DFT results

Gd$_7$Lu$_2$O$_3$N$_7$ [R3m, no. 160] by r2SCAN -> mean atomic volume 14.8 Å3/atom
CaSn2P2 [P63/mmc] by optB86b-vdW -> formation enthalpy -0.53 eV atom⁻¹
2H-TaSe2 [P63/mmc] by rev-vdW-DF2 -> mean atomic volume 22.3 Å3/atom [measured: volume 21.58 Å³/atom (diffraction)]
RbVF4 [P4/mbm] by r2SCAN (remark: the magnetic order is undecided) -> largest local moment 1.51 Bohr magnetons, saturation magnetization 0.25 T, min(E$_{non}$-FM) − E$_{FM}$ 0.0 meV per magnetic atom
RbAlTiO$_4$ [Imm2, no. 44] by r2SCAN -> formation enthalpy -3.03 eV atom⁻¹
P$_3$O$_5$F$_3$ [Cm, no. 8] by r2SCAN+D4 -> ρ 2.25 g/cm3, energy relative to competing phases 54 meV/atom
YFe$_6$Co$_6$ [Immm, no. 71] by PBE -> largest local moment 2.58 Bohr magnetons, saturation magnetization 1.71 T, abs((N_↑ − N_↓)/(N_↑ + N_↓)) at E$_F$ 65 %, min(E$_{non}$-FM) − E$_{FM}$ 122 meV per magnetic atom
MgCd2O(OH)4 [P-3m1] by r2SCAN+D3 -> formation enthalpy -1.46 eV atom⁻¹